Ga$_{2}$Ce (P6/mmm) by rSCAN => net spin moment 0.20 μ_B/atom [experiment: saturation moment per atom = 0.4667 μB]
PtMn$_{2}$Fe (Pmmm), using the FePd$_{2}$Pt cell parameters by DFT-PBE => net spin moment 2.41 μ_B/atom
Heusler InMnNi$_{2}$, -2.4% equibiaxial strain in (001) by DFT-PBE => net spin moment 1.07 μ_B/atom [experiment: unstrained InMnNi2 (Fm-3m): saturation moment per atom = 1.028 μB (5 K, SQUID magnetometry)]
tetragonal ErNbO₄ (I4̄m2), +2% isotropic strain within the (001) plane by DFT-r2SCAN => net spin moment 0.50 μ_B/atom